DFT results

Crystal, Space group, System, observed, Theory, Remark, Highest-frequency Γ mode without LO–TO splitting [1/cm]
tetragonal C₅SiN₈, I4̄, -, -, PET-OMat-S (machine-learned potential), without LO-TO splitting, 1519
γ-InSe, R3m, "+3% uniaxial strain along [0001], other dimensions held", "unstrained InSe (γ (3R), R3m): highest zone-centre phonon 225 cm⁻¹ (single crystal, A1 nonpolar mode, Raman scattering)", PBE+D3(BJ), without LO-TO splitting, 221
trigonal MgZn₂S₃, P3m1, +1% (0001) biaxial strain, -, LDA, without LO-TO splitting, 385
perovskite-type RbNbO3, Amm2, -, -, PBEsol, without LO-TO splitting, 594
MgSnV2O8, Amm2, -, -, PET-OMat-S (machine-learned potential), without LO-TO splitting, 826
tetragonal AlRh₂, I4/mmm, -, -, MACE-MPA-0 (machine-learned potential), without LO-TO splitting, 287
rock-salt GaAs, Fm-3m, -, GaAs (F-43m): highest zone-centre phonon 268.2 cm⁻¹ (far-infrared ellipsometry), MACE-MPA-0 (machine-learned potential), without LO-TO splitting, 107
monoclinic ordered AlAs₀.₇₅Sb₀.₂₅, Cm, -, -, SevenNet-0+D3(BJ) (machine-learned potential), without LO-TO splitting, 328
Ruddlesden-Popper Sr2SnO4, I4/mmm, "+2.4% biaxial strain in the (100) plane, other dimensions held", -, rigid-ion Morse (force field), without LO-TO splitting, 737
K2PbO3, Cmcm, -, -, MACE-MPA-0 (machine-learned potential), without LO-TO splitting, 572
rhombohedral ordered In₀.₅Ga₀.₅P, R3m, with the lattice vectors of InGaAs₂, "unstrained In0.5Ga0.5P (alloy, F-43m): highest zone-centre phonon 372 cm⁻¹ (infrared transmission)", PBEsol, without LO-TO splitting, 299
Ti3SiGe4, P-43m, -, -, PBE, without LO-TO splitting, 291
BaSr2Sn3O9, P-3m1, -, -, PBE, without LO-TO splitting, 749
MgI₂, -, isolated sheet, -, MS2, without LO-TO splitting, 289
tetragonal Ca₂AsH, P4/mmm, -, -, PBE, without LO-TO splitting, 794
rhombohedral ordered AlAs₀.₅Sb₀.₅, R3m, +2.4% (101̄0) biaxial strain, -, revPBE+D3(BJ), without LO-TO splitting, 358